Calculated properties

| Crystal | Symmetry | System | experiment | Theory | Remark | Result |
|---|---|---|---|---|---|---|
| GeO8Si2Sn | P2/m, no. 10 | - | - | DFT (PBEsol) | - | electron band mass 0.28 m_0 |
| spinel MgNi2O4 | - | - | - | DFT-LDA | doubtful: it includes the strain energy of another functional's geometry | ΔE_f -1.6 eV atom⁻¹ |
| Al2LuO6Sc | P-3m1, no. 164 | at 5 gigapascals | - | DFT (PBEsol) | - | calculated E_gap 4.1 eV |
| monoclinic Ag3O4V | - | - | - | DFT (PBEsol) | doubtful | direction-averaged optical dielectric constant 7.007; direction-averaged n(0) 2.647 |
| AlGa2InO6 | R3, no. 146 | at 2 gigapascals | - | DFT (PBEsol) | - | electron band mass 0.25 m_0 |
| As2Co | Pa-3, no. 205 | - | As2Co (P21/c): volume 15.42 Å³/atom (diffraction) | optB88-vdW | - | cell volume per atom 16 A^3/atom |
| PbCdS2 | I4/mcm | - | - | r2SCAN meta-GGA | - | ρ 7.002 g cm⁻³; mean NN distance 2.729 Å; unit-cell parameter a 7.279 Å; lattice parameter c 6.870 Å; Cd-site bond length averaged over the 4 nearest neighbours 2.585 Å |
| GaP | R-3m, no. 166 | at 12 gigapascals | GaP (F-43m) at ambient pressure: volume 20.24 Å³/atom (diffraction) | r2SCAN+D3(BJ) | - | cell volume per atom 18 A^3/atom |
| ordered Mg0.4Hg0.6Te | Imm2, no. 44 | - | - | PBE0@PBE | - | calculated E_gap 1.7 eV |
| AgHf2IrSn2 | R3m, no. 160 | - | - | DFT-LDA | - | unit-cell parameter a 4.454 Å; lattice parameter c 21.74 Å; ρ 11.93 g cm⁻³; mean NN distance 2.675 Å; minimum first-shell coordination distance d_min of Sn 2.693 Å; maximum first-shell bond length around tin 3.132 Å |
| S2SeTeZn4 | P3m1, no. 156 | uniaxially strained by +3% along [0001] | - | DFT (PBEsol) | - | mean transverse strain ε_trans -0.704 % |
| 24R-CSi | - | -3% (0001) biaxial strain | unstrained CSi (3C, F-43m): smallest direct gap 6.0 eV (298 K) | DFT (PBEsol) | - | calculated lowest direct bandgap 2.624 eV |
| MoO9Re2 | I4/mmm, no. 139 | I4/mmm atomic arrangement with 67% mixed pairs | - | DFT (PBE) | - | ΔE_f -1.7 eV atom⁻¹ |
| Hf3SSe5 | P3m1, no. 156 | - | - | PET-OMAD-S+D3(BJ) (machine-learned potential) | - | G_H 32.76 GPa; Young's modulus E in the Hill approximation 78.89 GPa; C11 116.5 GPa; C12 23.57 GPa; C13 16.89 GPa; C33 67.09 GPa |
| CdCrGeO5 | C2/c, no. 15 | - | - | PBE+U | - | unit-cell parameter a 6.826 Å; cell parameter along the b axis 8.871 Å; lattice parameter c 7.154 Å; β (conventional cell) 115.2 deg |
| HfS8Ti2Zr | P422, no. 89 | - | - | HSE06 hybrid DFT | - | calculated lowest direct bandgap 1.002 eV |
| BiNbO6Pb2 | P4/mmm, no. 123 | - | - | MACE-MPA-0 (machine-learned potential) | - | ΔE_f -1.6 eV atom⁻¹ |
| SeZn | P6222, no. 180 | - | SeZn (cubic, F-43m): band gap 2.8 eV | WC | - | calculated lowest direct bandgap 0.612 eV |
| LaNaO6Ti2 | P4/mmm, no. 123 | - | - | DFT (PBEsol) | - | G_H 99.48 GPa; Young's modulus E in the Hill approximation 254.7 GPa; C11 348.0 GPa; C12 92.91 GPa; C13 128.3 GPa |
| Al2Cu2Ni | R3m, no. 160 | - | - | EAM (force field) | doubtful: it relaxed to a cell whose proportions differ from the given one's by over 8% | cell volume per atom 14 A^3/atom |
| Pb3S2Se | P-3m1, no. 164 | uniaxially strained by +0.75% along [0001] | - | DFT (PBE) | without LO-TO splitting | highest phonon wavenumber at q = 0 (without LO–TO splitting) 219 cm^-1 |
| HgZn3Se4 | P3m1 | - | - | r2SCAN meta-GGA | - | G_H 23.93 GPa; Young's modulus E in the Hill approximation 63.30 GPa; C11 89.75 GPa; C12 44.35 GPa; C13 37.62 GPa |
| AlO6ScY2 | R3, no. 146 | using the ScIn2AlO6 cell parameters | - | DFT (PBEsol) | - | mean NN distance 1.972 Å; Y-site bond length averaged over the 6 nearest neighbours 2.217 Å |
| AlAs2Ga2Sb | Cm, no. 8 | - | - | DFT (PBEsol) | - | directionally averaged hole effective mass (harmonic mean) 0.067 m_0 |
| Al2O3 | P3121 | - | - | GLLB-SC | - | electron band mass 0.47 m_0 |
| ordered Cd0.75Zn0.25I2 | - | 2D form | - | AM05 | - | directionally averaged hole effective mass (harmonic mean) 0.558 m_0 |
| ordered Al0.5Ga0.5As | P-4m2, no. 115 | -0.8% (001) biaxial strain | - | HSE06@PBE | - | calculated E_gap 1.9 eV |
| CrHf | P-6m2, no. 187 | - | - | DFT (PBEsol) | - | ρ 11.15 g cm⁻³; mean NN distance 2.775 Å; unit-cell parameter a 3.036 Å; lattice parameter c 4.302 Å; Cr-site bond length averaged over the 12 nearest neighbours 2.905 Å |
| r-BN | R3m | - | BN (cubic, F-43m): Poisson's ratio 0.15 | GFN1-xTB (tight binding) | - | C33 10.36 GPa; C44 0.55 GPa; Poisson's ratio (Hill) 0.240 |
| Bi5In6Sb | Pmm2, no. 25 | -1% (001) biaxial strain | - | WC | doubtful | electronic DOS in a window of about ±0.4 eV centered on the Fermi energy 0.276 states/eV per atom |
| CoPt2NiSi2 | R3m | - | - | DFT (PBEsol) | - | calculated E_gap 0.0 eV |
| Sn2Sr | P6/mmm, no. 191 | using the SrGa2 cell parameters | - | PET-MAD-S 1.6 (machine-learned potential) | - | C11 172.6 GPa; C12 225.7 GPa; C13 53.10 GPa; C33 97.21 GPa; C44 33.68 GPa |